[DFT (r2SCAN)] tetragonal PdCd [P4/mmm, no. 123]: volume = 17 Å³/atom [expt.: volume 16.64 Å³/atom (diffraction)]
[MGGAC] hexagonal BaCaS2(11-20) surface [P63/mmc, no. 194], 10.4 Å film: electron affinity = 1.4 eV
[r2SCAN+rVV10] orthorhombic Co4Ni3(100) surface [Immm, no. 71], 3.6 Å film: work function = 4.3 eV
[AM05] chalcopyrite CuAlSe2 [I-42d], Hg substituting for Al, 1 in 8 (remark: doubtful: it includes the strain energy of another functional's geometry): substitution energy = 1.8 eV
[HSE12] monoclinic CuHgO2(010) surface [C2/m, no. 12], 4.5 Å film: magnetic moment = 0.1 μB/atom
[PET-OMat-S (machine-learned potential)] IrCo2Al4 [R-3m]: volume = 14 Å³/atom
[r2SCAN+D4] orthorhombic InGa4P4Sb [Imm2, no. 44], neutral gallium-on-phosphorus antisite (next to 4 Ga), 30-atom cell (remark: doubtful: the moment doesn't fit the electron count, so bands are partly filled on this k-mesh): computed widest gap near the Fermi level = 0.556 eV, computed gap between filled and empty levels = 0.000 eV
[DFT-PBEsol] CaScSe2, (100) film, about 8 Å thick ({110} on the underlying cubic axes), with Ba for the outermost Ca: work function = 2.4 eV
[PET-MAD-S 1.6 (machine-learned potential)] Mg4YCu2 [R-3m], neutral C interstitial, 28-atom cell, from the pure elements: formation energy = 0.6 eV
[DFT (r2SCAN)] orthorhombic In2Al2GaP3S3 [Pmm2, no. 25]: hole mass (harmonic mean over directions) = 1.075 m_e, shear modulus (Hill average) = 27.00 GPa, Young's modulus (Hill average) = 68.92 GPa, energy of mixing from In2Ga3P3S3 and In2Al3P3S3 in the Pmm2 structure = -8.484 meV/atom, Poisson's ratio (Hill average) = 0.276, longitudinal speed of sound in a polycrystal = 4.973 km/s
[DFT-PBEsol] monoclinic Li4Sr3Ge2N6 [C2/m, no. 12], neutral nitrogen vacancy (4-fold site), 45-atom cell, from the pure elements: formation energy = 2.9 eV
[DFT (r2SCAN)] tetragonal Cu2CdGeTe4 [I-42m, no. 121], yttrium replacing cadmium, 1 in 4: lattice constant a = 6.234 Å, lattice constant c = 12.04 Å, mean distance from the doped site to its 4 nearest neighbours = 2.944 Å, change in volume per atom = 2.028 %
[DFT (r2SCAN)] rhombohedral RuTlF6 [R-3m, no. 166]: hole mass (harmonic mean over directions) = 2.114 m_e, largest spin moment on one atom = 1.830 μB
[DFT (r2SCAN)] monoclinic KPbF2Br [C2/c, no. 15], barium replacing potassium, 1 in 6: substitution energy = -0.3 eV
[hybrid DFT (HSE06)] La2BiO2 [I4/mmm], Na substituting for La, 1 in 10: substitution energy = 4.0 eV
[r2SCAN+SOC] W2Mo13 [P-1], neutral W vacancy, 30-atom cell: density of states within about 0.4 eV of the Fermi level = 0.603 states/eV per atom
[DFT (r2SCAN)] trigonal In6PAs4Sb [P3m1, no. 156]: lattice constant a = 4.348 Å, lattice constant c = 21.34 Å
[DFT-PBEsol] orthorhombic Cs2Li3GaO4 [Ibam, no. 72], nickel replacing lithium (site 2 of 2), 1 in 12: substitution energy = 3.7 eV
[MS1] Cu2HgSiS3Te [Cm], Sb substituting for Hg, 1 in 4: computed widest gap near the Fermi level = 0.268 eV, computed gap between filled and empty levels = 0.000 eV
[DFT-PBEsol] hexagonal La2Pd2SiAs(11-20) surface [P-6m2, no. 187], 8.6 Å film: density of states within about 0.2 eV of the Fermi level = 0.721 states/eV per atom
[MS0] orthorhombic Y3Cu2(100) surface [Cmmm, no. 65], 4.4 Å film (remark: doubtful: it includes the strain energy of another functional's geometry): surface energy = 1.1 J/m2
[DFT (r2SCAN)] Cs2Pt3Te4 [Fmmm], (110) surface, 9.0 Å film: mean distance to the nearest neighbour = 2.868 Å, distance between the film's outermost nuclei = 7.524 Å, shortest distance between two atoms = 2.504 Å
[r2SCAN+D4] cubic Ba2SrSeO6 [Fm-3m, no. 225], phosphorus replacing oxygen, 1 in 24: computed widest gap near the Fermi level = 1.930 eV, computed gap between filled and empty levels = 0.000 eV
[WC] monoclinic SrYCuSe3(010) surface [P21/m, no. 11], 8.1 Å film: ionization potential = 4.8 eV
[DFT (r2SCAN)] triclinic Zn7Ga3 [P-1, no. 2], neutral gallium-on-zinc antisite (site 3 of 4), 30-atom cell: density of states within about 0.4 eV of the Fermi level = 0.252 states/eV per atom
[DFT-PBEsol] tetragonal Rh2Pt(100) surface [I4/mmm, no. 139], 6.8 Å film: surface energy = 2.7 J/m2
[hybrid DFT (HSE06)] tetragonal ScPSe [P4/nmm, no. 129], arsenic replacing phosphorus, 6.25% As: computed gap between filled and empty levels = 0.000 eV
[hybrid DFT (HSE06)] TaRhCoZn [F-43m], (110) surface, 4.2 Å film: magnetic moment = 0.2 μB/atom
[r2SCAN+SOC] monoclinic Ta3Nb5P8 [Cm, no. 8], carbon replacing phosphorus (site 4 of 8), 1 in 16 (remark: doubtful: it includes the strain energy of another functional's geometry): substitution energy = 2.5 eV
[DFT (r2SCAN)] tetragonal La12InSn3 [P4/mmm, no. 123]: lattice constant a = 5.052 Å, lattice constant c = 20.21 Å
[hybrid DFT (HSE06)] orthorhombic ScCuAlSn [Pmmm, no. 47]: volume = 18 Å³/atom
[DFT (r2SCAN)] tetragonal Rb2PdH4 [I4/mmm, no. 139], barium replacing rubidium, 1 in 8: lattice constant a = 5.991 Å, lattice constant c = 8.141 Å, mean distance from the doped site to its 8 nearest neighbours = 2.822 Å, change in volume per atom = -1.925 %